| formula | symmetry | theory | remark | result | expt. |
|---|---|---|---|---|---|
| Bi6Cu3IS10 | Pnma | BLYP | it relaxed far from the starting structure | lattice constant a 18.651 angstrom; unit-cell parameter b 4.157 angstrom; unit-cell parameter c 28.449 angstrom | a = 17.476, b = 4.008, c = 27.391 Å (296 K, diffraction, on the paper's own axes) |
| defect chalcopyrite HgIn2Te4 | - | BLYP | - | lattice constant a 6.634 angstrom; unit-cell parameter c 13.068 angstrom | a = 6.186, c = 12.37 Å (defect chalcopyrite, 298 K, structure assignment marked uncertain) |
| wurtzite OZn | P63mc | MS2 | - | lattice constant a 3.231 angstrom; unit-cell parameter c 5.211 angstrom | a = 3.25 Å (wurtzite, bulk) |
| K2CuNbS4 | Fddd | vdW-DF2 | - | lattice constant a 5.707 angstrom; unit-cell parameter b 13.399 angstrom; unit-cell parameter c 23.387 angstrom | a = 5.585, b = 13.132, c = 23.126 Å (diffraction, on the paper's own axes) |
| Ni2SnZr | Fm-3m | RPBE | - | lattice constant a 6.365 angstrom | a = 6.27 Å (MnCu2Al type (Heusler), X-ray powder diffraction) |
| monoclinic Ni3Ta | - | vdW-DF-cx | - | lattice constant a 4.492 angstrom; unit-cell parameter b 5.067 angstrom; unit-cell parameter c 8.551 angstrom; unit-cell angle β 100.82 ° | a = 4.532, b = 5.125, c = 8.632 Å (quoted cell, on the paper's own axes) |
| A15 Mo3Ga | Pm-3n | r²SCANh | - | lattice constant a 4.924 angstrom | a = 4.94 Å (A15) |
| B6Ce | Pm-3m | r²SCAN+D3 | - | lattice constant a 4.112 angstrom | a = 4.138 Å (cubic) |
| AlB2-type B2Zr | - | HSE | - | lattice constant a 3.159 angstrom; unit-cell parameter c 3.524 angstrom | a = 3.17, c = 3.532 Å (polycrystal, X-ray diffraction) |
| BaB6 | Pm-3m | r²SCAN | - | lattice constant a 4.267 angstrom | a = 4.28 Å (CaB6 type, X-ray diffraction) |
| NiWO4 | P2/c | LAK | - | lattice constant a 4.629 angstrom; unit-cell parameter b 5.726 angstrom; unit-cell parameter c 4.945 angstrom; unit-cell angle β 89.93 ° | a = 4.599, b = 5.661, c = 4.907 Å (powder, on the paper's own axes) |
| CrSi | P213 | r²SCAN+D3 | - | lattice constant a 4.592 angstrom | a = 4.62 Å (B20 (FeSi type)) |